DFT-PBE gives a (1 1 0)-oriented surface of LaPtGe [I4_1md, tetragonal] (slab thickness = 4.5 Å) a work function of 2.90 eV.
DFT-PBE gives the (110) surface of B2 TiRu [Pm-3m] (10.9 Å film) a density of states within about 0.2 eV of the Fermi level of 0.694 states/eV per atom.
BLYP predicts that a neutral In monovacancy in cubic spinel CdIn2O4 (28-atom cell, chemical potentials of the pure elements) (remark: doubtful: it includes the strain energy of another functional's geometry) has a formation energy of 7.89 eV.
DFT-PBEsol gives CdMg2Zn2Te5 [Pm, monoclinic] a volume of 31.3 Å³ per atom.
In the lab, CdS (P63mc) shows an electron affinity of 4.5 eV. DFT-PBEsol predicts that a (1 1 0)-oriented surface of zinc-blende CdS [F-43m, cubic] (slab thickness = 8.4 Å) has an electron affinity of 4.45 eV.
In experiments on bulk Sn (Fd-3m), the band gap is 0 eV (at an unstated temperature). DFT (r2SCAN) predicts that a (10-10)-oriented surface of hexagonal diamond Sn (film thickness: 8.0 Å, termination: H) has a calculated smallest direct gap of 0.963 eV.
r2SCAN+rVV10 predicts that NbMoS4 [C2/m, monoclinic] has a volume of 18.8 Å³ per atom.
DFT-PBEsol predicts that ZrTiSi4 [P2/c] has a volume of 15.1 Å³ per atom.
hybrid DFT (HSE06) predicts that a substitutional Si impurity at the Al site (next to 3 As and 1 Sb) in Al3PAsSb [P3m1, trigonal] (8.33% Si-doped) has a calculated widest gap near the Fermi level of 0.457 eV and a calculated gap between filled and empty levels of 0.000 eV.
rSCAN gives a free-standing 2D crystal of CuTe a density of states within about 0.4 eV of the Fermi level of 0.344 states/eV per atom.
r2SCAN+rVV10 gives neutral antisite Se on the W sublattice in WVS2Se2 [P3m1, trigonal] (periodic cell with 24 atoms) a density of states within about 0.4 eV of the Fermi level of 0.341 states/eV per atom, a spin polarisation near the Fermi level of -21.68 %, a net spin moment of the cell of 3.566 μB and a largest spin moment on one atom of 0.860 μB.
CHGNet 0.3.0 (machine-learned potential) predicts that the (100) surface of YNi2B2C [I4/mmm] (7.1 Å film) has a surface energy of 1.08 J/m².
In the lab, Ge (Fd-3m) shows a work function of 4.8 eV (single crystal, (111) face, p-type). WC gives the (111) surface of simple cubic Ge [Pm-3m] (7.7 Å film) a work function of 4.68 eV.
DFT-PBEsol gives Sn3ZnO4 [P-1] a volume of 17.1 Å³ per atom.
DFT (LDA) gives the (11-20) surface of FePd [R-3m] (5.4 Å film) (remark: doubtful: it includes the strain energy of another functional's geometry) a surface energy of 2.35 J/m².
DFT-PBE predicts that a (111) film of Ni (about 10 Å thick, with Ag for the outermost Ni) has a mean distance to the nearest neighbour of 2.479 Å, a height between the outermost atoms of 8.854 Å and a distance from a replaced site to the nearest atom of the rest of the film of 2.809 Å.
rSCAN gives Ba3SrAl2Nb2O12 [I4mm] (remark: doubtful) a hole mass (harmonic mean over directions) of 1.496 m_e.
rev-vdW-DF2 predicts that a free-standing 2D crystal of ZrPtP2F2 [Pm, monoclinic] (2-layer-thick film) has a cleavage energy of 0.29 J/m².
When KI (Fm-3m) is measured, the electron affinity is 1.2 eV. DFT-PBE predicts that a (0 0 1)-oriented surface of B1 KI (slab thickness = 17.5 Å) has an electron affinity of 1.83 eV.
r2SCAN+D3(BJ) predicts that a substitutional Nb impurity at the Zr site in ZrTiS4 [P-3m1, trigonal] (1/4 substitution) (remark: doubtful) has a net spin moment of the cell of 0.125 μB and a largest spin moment on one atom of 0.050 μB.
DFT (LDA) gives Ca3Ag3SbP2 [P-62m, hexagonal] a calculated band gap of 0.00 eV.
In the lab, bulk SiP (Cmc21) shows a band gap of 1.71 eV. optB88-vdW gives a free-standing 2D crystal of orthorhombic SiP [Cmc2_1, orthorhombic] (2-layer-thick film) a calculated band gap of 1.67 eV.
DFT-PBEsol gives a neutral Li monovacancy in LiF (periodic cell with 54 atoms) a net spin moment of the cell of 1 μB and a largest spin moment on one atom of 0.078 μB.
DFT-PBE predicts that MnFePtNi [P4mm] has a net magnetic moment of 1.88 μB per atom.